Formula  Space group  Case  Method  Remark  Result  observed
wolframite-type MoNiO₄  -  +2.4% strain along [100], no Poisson relaxation  PET-OMat-S (machine-learned potential)  not the ground state  lowest Γ-point phonon frequency excluding acoustic modes (imaginary reported as negative) 102.2 cm^-1  -
Zn₆SSe₄Te  P3m1, #156  -  r2SCAN meta-GGA  -  lowest Γ-point phonon frequency excluding acoustic modes (imaginary reported as negative) 31.65 cm^-1; directionally averaged lattice thermal conductivity κ_L at 300 K 10.16 W m-1 K-1; 300 K lattice thermal conductivity (LTC) transverse to the c axis 11.35 W m-1 K-1; κ_l,avg (300 K, no isotope scattering) 10.58 W m-1 K-1  -
pirquitasite (SnZnAg₂S₄)  I4̄, #82  P = 8 GPa  PET-OMAD-S (machine-learned potential)  -  lowest Γ-point phonon frequency excluding acoustic modes (imaginary reported as negative) -30.12 cm^-1  -
Ga₂Ir₂Sc  I4/mmm, #139  fixed LaIr₂Ga₂ cell  HSE06 hybrid DFT  -  lowest Γ-point phonon frequency excluding acoustic modes (imaginary reported as negative) -77.32 cm^-1  -
SnCu₄In  F4̄3m, #216  -  PET-OMat-S (machine-learned potential)  -  lowest Γ-point phonon frequency excluding acoustic modes (imaginary reported as negative) 45.36 cm^-1  -
YSO  Cmce  -  r2SCAN meta-GGA  -  lowest Γ-point phonon frequency excluding acoustic modes (imaginary reported as negative) 122.2 cm^-1; directionally averaged lattice thermal conductivity κ_L at 300 K 6.460 W m-1 K-1; κ_l,avg (300 K, no isotope scattering) 6.483 W m-1 K-1  -
CsCl-type PdMn  -  under biaxial strain of +1% in the (110) plane  DFT (PBEsol)  not the ground state  lowest Γ-point phonon frequency excluding acoustic modes (imaginary reported as negative) 196.1 cm^-1  -
Al₂Pt₂VTa  P4̄m2, #115  -  DFT (PBEsol)  -  lowest Γ-point phonon frequency excluding acoustic modes (imaginary reported as negative) 113.5 cm^-1  -
LiKMoO4  I-4  on the lattice of LiAgMoO4  r2SCAN meta-GGA  -  lowest Γ-point phonon frequency excluding acoustic modes (imaginary reported as negative) -53.13 cm^-1; mean clamped-ion dielectric constant 2.622; static refractive index n(0) averaged over directions 1.619; n_e − n_o 0.013  -
ordered Ga₀.₆Al₀.₄P₀.₆As₀.₄  R3m, #160  -  PET-OMAD-S (machine-learned potential)  -  lowest Γ-point phonon frequency excluding acoustic modes (imaginary reported as negative) 49.61 cm^-1; directionally averaged lattice thermal conductivity κ_L at 300 K 26.44 W m-1 K-1; 300 K lattice thermal conductivity (LTC) transverse to the c axis 31.15 W m-1 K-1; phonon thermal conductivity along the c-axis at 300 K 17.02 W m-1 K-1; κ_l,avg (300 K, no isotope scattering) 26.84 W m-1 K-1  -
NiPSe₃  C2/m, #12  -  r²SCAN+rVV10  not the ground state  lowest Γ-point phonon frequency excluding acoustic modes (imaginary reported as negative) 80.36 cm^-1  -
spinel In₂CdO₄  Fd3̄m, #227  uniaxial [001] strain of +1%  DFT (PBEsol)  -  lowest Γ-point phonon frequency excluding acoustic modes (imaginary reported as negative) 81.66 cm^-1  -
Ga₄BSb₅  I4̄m2, #119  -  r2SCAN meta-GGA  -  lowest Γ-point phonon frequency excluding acoustic modes (imaginary reported as negative) 46.79 cm^-1  -
HgCa₄O₅  I4/m, #87  fixed Cd₄HgO₅ cell  r2SCAN meta-GGA  -  lowest Γ-point phonon frequency excluding acoustic modes (imaginary reported as negative) 102.9 cm^-1  -
Zn₄Cu₆VTa  I4/mmm, #139  P = 10 GPa  DFT (PBEsol)  -  lowest Γ-point phonon frequency excluding acoustic modes (imaginary reported as negative) 95.85 cm^-1  -
ZnBa₂Ge  Fm3̄m, #225  fixed Ba₂ZnSn cell  DFT (PBEsol)  -  lowest Γ-point phonon frequency excluding acoustic modes (imaginary reported as negative) 57.87 cm^-1  -
ordered Ge₀.₅Sn₀.₅S  C2/m, #12  -  DFT (PBEsol)  -  lowest Γ-point phonon frequency excluding acoustic modes (imaginary reported as negative) -60.91 cm^-1  -
GaAgAu₂  I4/mmm, #139  fixed Pt₂AgGa cell  PET-OMat-S (machine-learned potential)  -  lowest Γ-point phonon frequency excluding acoustic modes (imaginary reported as negative) 83.70 cm^-1  -
Cu₃Ag₅  P4/mmm, #123  uniaxial [110] strain of +1.5%  PET-OMat-S (machine-learned potential)  -  lowest Γ-point phonon frequency excluding acoustic modes (imaginary reported as negative) 47.23 cm^-1  -
ordered Cd₀.₇₅Zn₀.₂₅S₀.₇₅Te₀.₂₅  Pm, #6  under biaxial strain of -1% in the (010) plane  r2SCAN meta-GGA  -  lowest Γ-point phonon frequency excluding acoustic modes (imaginary reported as negative) 40.65 cm^-1  -
ordered Mg₀.₂₅Cd₀.₇₅S₀.₅Se₀.₅  Fmm2, #42  -  PET-OMat-S (machine-learned potential)  -  lowest Γ-point phonon frequency excluding acoustic modes (imaginary reported as negative) 52.03 cm^-1; directionally averaged lattice thermal conductivity κ_L at 300 K 5.618 W m-1 K-1; κ_l,avg (300 K, no isotope scattering) 5.762 W m-1 K-1  -
IrNaTe₂  R3m, #160  -  DFT (PBEsol)  -  lowest Γ-point phonon frequency excluding acoustic modes (imaginary reported as negative) 87.98 cm^-1  -
CuRuTi₂  Fm3̄m, #225  -  vdW-DF2  -  lowest Γ-point phonon frequency excluding acoustic modes (imaginary reported as negative) 125.1 cm^-1  -
Na₃PSe₄  Pmn2₁, #31  fixed Ag₃PSe₄ cell  PET-MAD-S 1.6 (machine-learned potential)  -  lowest Γ-point phonon frequency excluding acoustic modes (imaginary reported as negative) 26.75 cm^-1  -
Zn₄Cd₂S₅Se  R3m, #160  -  Stillinger-Weber (force field)  -  lowest Γ-point phonon frequency excluding acoustic modes (imaginary reported as negative) 42.75 cm^-1  -
ScAgPb  F-43m  -  PET-MAD-S 1.6 (machine-learned potential)  -  lowest Γ-point phonon frequency excluding acoustic modes (imaginary reported as negative) 132.8 cm^-1  -
ordered PtI₀.₅Br₁.₅  P1, #1  under biaxial strain of -1% in the (001) plane  r2SCAN meta-GGA  -  lowest Γ-point phonon frequency excluding acoustic modes (imaginary reported as negative) 30.04 cm^-1; mean clamped-ion dielectric constant 6.375; static refractive index n(0) averaged over directions 2.525  -
NaLiAg2HfS4  P-42m  +2% biaxial strain in the (001) plane  r2SCAN meta-GGA  -  lowest Γ-point phonon frequency excluding acoustic modes (imaginary reported as negative) 39.38 cm^-1; mean clamped-ion dielectric constant 4.019; static refractive index n(0) averaged over directions 2.005; n_e − n_o -0.182  -
Cu₂MoZr₃  P4/mmm, #123  -  PET-OMat-S (machine-learned potential)  -  lowest Γ-point phonon frequency excluding acoustic modes (imaginary reported as negative) 62.77 cm^-1  -
wurtzite ZnO  P63mc  +1.5% shear strain between [0001] and [11-20]  DFT (PBEsol)  -  lowest Γ-point phonon frequency excluding acoustic modes (imaginary reported as negative) 94.56 cm^-1; directionally averaged lattice thermal conductivity κ_L at 300 K 47.31 W m-1 K-1; 300 K lattice thermal conductivity (LTC) transverse to the c axis 45.06 W m-1 K-1; phonon thermal conductivity along the c-axis at 300 K 51.83 W m-1 K-1; κ_l,avg (300 K, no isotope scattering) 52.59 W m-1 K-1  unstrained ZnO (P63mc): thermal conductivity = 54 W/(m K) (300 K, handbook value), thermal conductivity = 54 W/(m K) (single crystal, along c, 300 K); unstrained ZnO (wurtzite, P63mc): thermal conductivity = 60 W/(m K) (in the basal plane)
CoRuZrSc  P4mm, #99  under biaxial strain of +2.4% in the (100) plane  HSE06 hybrid DFT  -  lowest Γ-point phonon frequency excluding acoustic modes (imaginary reported as negative) 125.2 cm^-1  -
ordered Cd₀.₇₅Mg₀.₂₅S₀.₂₅Te₀.₇₅  R3m, #160  -  PET-OMAD-S (machine-learned potential)  -  lowest Γ-point phonon frequency excluding acoustic modes (imaginary reported as negative) 22.01 cm^-1; directionally averaged lattice thermal conductivity κ_L at 300 K 3.348 W m-1 K-1; 300 K lattice thermal conductivity (LTC) transverse to the c axis 3.754 W m-1 K-1; phonon thermal conductivity along the c-axis at 300 K 2.537 W m-1 K-1; κ_l,avg (300 K, no isotope scattering) 3.395 W m-1 K-1  -